First-principles data

LiGaGe (F4̄3m) / DFT (r2SCAN) / formation energy -0.28 eV/atom
(PF₃)(P₂O₂F₄) (P1) / r2SCAN+D4 / formation energy -2.44 eV/atom
Ba₂Cu₅P₇ (P4̄m2) / DFT (r2SCAN) / formation energy -0.51 eV/atom
Sc2RuSi2 (C2/m) / DFT (PBE) / net magnetic moment 0.00 μB/atom
Ni₂PdF₆ (P4₂/mnm) / DFT (r2SCAN) / net magnetic moment 0.00 μB/atom
Na₃Mn₂SbO₆ (C2/m) / DFT (PBE) / density 4.54 g/cm³ / energy above competing phases 114 meV/atom / cohesive energy 4.23 eV/atom
Ag₂Zr₅Se₁₁ (C2/m) / r2SCAN+rVV10 / formation energy -1.29 eV/atom
cuprostibite (Cu₂Sb) / r2SCAN+D4 / volume 15.9 Å³/atom; vs lab value: volume 16.28 Å³/atom (diffraction)
Bi2Hf5S13 (R-3m), species: O2 / r2SCAN+rVV10 / energy given off on taking up O2 6.60 eV per molecule / mass that the first step takes up as O2 2.3 %
Nd₂Si₂O₇ (C2/m) / DFT (r2SCAN) / density 4.87 g/cm³ / energy above competing phases 45 meV/atom; vs lab value: Nd2Si2O7 (type A (tetragonal), P41): density 5.38 g/cm³ (293 K, pyknometer)
Nb4O5 (Cmmm) / DFT (PBE) / net magnetic moment 0.00 μB/atom
Ca4Mn3O7 (R3) / r2SCAN+U / lead of parallel spins over the best other order -13 meV per magnetic atom
Sr₃CrO₅ (Pmmm) / r2SCAN+U (remark: the magnetic order is undecided) / net magnetic moment 0.00 μB/atom
Ag₂WSe₄ (I4̄2m) / vdW-DF-cx / formation energy -0.13 eV/atom
Sr₂CaWO₆ (Imm2) / DFT (r2SCAN) / density 5.81 g/cm³ / energy above competing phases 67 meV/atom / cohesive energy 6.06 eV/atom
CuCo₂O₄ (I4₁/amd) / r2SCAN+U / calculated least direct gap 0.75 eV; vs lab value: CuCo2O4 (spinel, Fd-3m): optical gap 1.38 eV (powder, direct transition, 32 nm crystallites, diffuse reflectance)